Computed values

compound	symmetry	system	functional	remark	result	measured
RbOsF₆	R-3m, No. 166	-	DFT-PBEsol	-	net moment 0.38 μB/atom	-
AuGeAs	P3m1, No. 156	-	DFT-HSE06	-	volume 19.1 Å³/atom	-
TaWMo₂S₈	P3m1, No. 156	(0001) biaxial strain, ε = +1%	HSE06+D3(BJ)	-	density of states within about 0.4 eV of the Fermi level 0.149 states/eV per atom; energy relative to the unstrained cell 3.407 meV/atom; mean in-plane stress, positive in tension 3.163 GPa	-
Hf₂InN	P6₃/mmc, No. 194	-	MS-B86bl	-	density of states within about 0.2 eV of the Fermi level 0.350 states/eV per atom	-
NaNCO	R3m, No. 160	-	DFT (LDA)	-	computed smallest direct gap 4.411 eV	-
V4InSiC2	P-6m2	on the lattice of V4InGaC2	HSE03	-	density of states within about 0.2 eV of the Fermi level 0.476 states/eV per atom	-
CaLa₂Se₃	P-3m1, No. 164	-	PET-OMat-S (machine-learned potential)	-	energy of formation -1.99 eV/atom	-
SrMnCoP₂	I-4m2, No. 119	-	DFT-PBEsol	-	volume 16.0 Å³/atom	-
AuPO₄ (gold(III) phosphate)	C2/c, No. 15	-	DFT-PBEsol	-	computed band gap 1.80 eV	-
CaMgSe₂	P4/mmm, No. 123	-	DFT-HSE06	-	mean electron mass 0.28 m_e	-
GeSe₂ (germanium diselenide)	P4₁2₁2, No. 92	-	DFT-PBEsol	-	volume 26.2 Å³/atom	-
HfSn₂S₃Se₃	P3m1, No. 156	-	HSE06+D3(BJ)	-	computed band gap 1.33 eV	-
Ga5AlPSb5	P3m1	-	DFT-PBEsol	-	elastic constant C44 25.61 GPa; Poisson's ratio (Hill average) 0.262; Vickers hardness (empirical estimate) 4.695 GPa; longitudinal speed of sound in a polycrystal 4.317 km/s; transverse speed of sound in a polycrystal 2.453 km/s; elastic Debye temperature 270.0 K	-
Mg₂NiPd	Fm-3m, No. 225	-	vdW-DF2	without LO-TO splitting	top optical phonon 298 cm-1	-
PtSSe	P3m1, No. 156	at p = 2 GPa	r²SCAN+D3(BJ)	without LO-TO splitting	top optical phonon 332 cm-1	-
BaSrCa₂Sb₂O	I4mm, No. 107	(001) biaxial strain, ε = -3.6%	DFT-r2SCAN	-	energy relative to the unstrained cell 27.36 meV/atom; mean in-plane stress, positive in tension -4.348 GPa	-
Ag₂PbSiS₂Se₂	C2, No. 5	-	PET-MAD-S 1.6 (machine-learned potential)	-	shear modulus (Hill average) 12.63 GPa; Young's modulus (Hill average) 33.99 GPa; Poisson's ratio (Hill average) 0.346; longitudinal speed of sound in a polycrystal 3.028 km/s; transverse speed of sound in a polycrystal 1.469 km/s; elastic Debye temperature 170.7 K	-
MoWSi4	Cmmm	-	DFT-HSE06	-	volume 13.3 Å³/atom	-
BP (boron phosphide)	P-6m2, No. 187	-	DFT-HSE06	-	density of states within about 0.2 eV of the Fermi level 0.248 states/eV per atom; mean Fermi velocity 17.96 10⁵ m/s	-
NbTiSi	P-62m	-	mBEEF	-	volume 15.6 Å³/atom	-
AgCu₂SbTe₄	I-42m, No. 121	(110) biaxial strain, ε = -1.5%	PBEsol+D3	-	density of states within about 0.2 eV of the Fermi level 0.262 states/eV per atom	-
In₅NP₂As₂	R3m, No. 160	at p = 1 GPa	GFN1-xTB (tight binding)	without LO-TO splitting	top optical phonon 448 cm-1	-
SnMgSe₂	P6₃mc, No. 186	-	rVV10	-	lowest optical phonon at the zone centre (negative if imaginary) 20.31 cm⁻¹	-
SrGa₃Si	I4mm, No. 107	in the SrAl₃Si lattice	DFT-PBEsol	-	Drude plasma energy (mean over directions) 5.223 eV; Drude plasma energy (in the basal plane) 6.042 eV; Drude plasma energy (along c) 2.973 eV; resistivity times mean free path, ρλ (mean over directions) 17.11 10⁻¹⁶ Ω m²; resistivity times mean free path, ρλ (in the basal plane) 13.66 10⁻¹⁶ Ω m²; resistivity times mean free path, ρλ (along c) 34.62 10⁻¹⁶ Ω m²	-
RbMg₄Sb₃	P4/mmm, No. 123	-	PET-OMat-S (machine-learned potential)	-	energy of formation -0.47 eV/atom	-
MgAl₂O₄ (magnesium aluminate)	Imma, No. 74	-	DFT-HSE06	-	computed band gap 6.63 eV	-
B5P3AsSb	R3m	-	DFT-PBEsol	-	bulk modulus 144 GPa	-
zinc blende aluminum phosphide	F-43m, No. 216	strained +3% in shear between [110] and [001]	DFT-HSE06	-	computed smallest direct gap 3.974 eV	unstrained AlP (F-43m): smallest direct gap 3.62 eV (experimental value from Madelung's handbook)
Rb4AuCl3	Cmmm	on the lattice of Rb4AuBr3	DFT-HSE06	-	computed band gap 3.87 eV	-
Pt₃SeS₃Te₂	P3m1, No. 156	-	DFT (LDA)	-	computed band gap 0.00 eV	-
RbCuTe	P63/mmc	on the lattice of KCuTe	DFT-HSE06	-	computed smallest direct gap 1.869 eV	-
YCuZnAl	R3m, No. 160	-	DFT-PBEsol	-	bulk modulus 79 GPa	-